Calculated properties

When PrAgGe (praseodymium silver germanide) (P6₃mc, hexagonal) is calculated with r2SCAN, the V/N is 23 Å³ per atom.
When La24Al7SbO48 (Cm) is calculated with HSE06, the E_f is -3.4 eV atom⁻¹.
We ran r2SCAN on the Mn-Fe-Ga compound Mn₄Fe₂Ga₃ (I4/mmm, tetragonal) and found that its incompressibility is 99 GPa.
We ran r2SCAN on Sr24Hf5TiO36 (P-3) and found that its incompressibility is 98 GPa.
We ran r2SCAN on the (10-10) surface of Mn3Fe3Ge2 (P-6m2) and found that its adsorption energy of the undissociated N₂ molecule with the r²SCAN meta-GGA is -0.27 eV.
We ran G₀W₀@r²SCAN, with spin-orbit coupling where it matters, averaged at 300 K, over all directions on Sr3Zr2O7 (I4/mmm) (start: r²SCAN, carriers: electrons) and found that its average electron effective mass (G0W0) is 0.53 m0.
Experimentally, CuAlSe2 (I-42d) has a volume of 21.54 Å³/atom (diffraction). We ran r²SCAN+rVV10 on chalcopyrite copper aluminum diselenide and found that its V/N is 21 Å³ per atom.
When Zr₄Cu₂N (zirconium copper nitride) (Fd3̄m, cubic) is calculated with r2SCAN, the V/N is 17 Å³ per atom.
When the (001) surface of CaNbN2 (I41/amd) (slab: large) is calculated with BEEF-vdW, on RPBE's structures, the E_ads(O) from BEEF-vdW is -1.18 eV.
We ran r²SCAN+D4 on Hg₂O₄Si (Pbcn, orthorhombic) and found that its crystal density is 7.96 g/cm3 and its decomposition energy ΔEd (compound minus competing phases) is 24 meV per atom.
We ran r²SCAN+rVV10 on BaHgO2 (R-3m) and found that its crystal density is 6.57 g/cm3, its decomposition energy ΔEd (compound minus competing phases) is -127 meV per atom and its atomization energy per atom is 3.96 eV atom⁻¹.
We ran r2SCAN on Hf3Co2In3 (Cmcm) and found that its incompressibility is 95 GPa.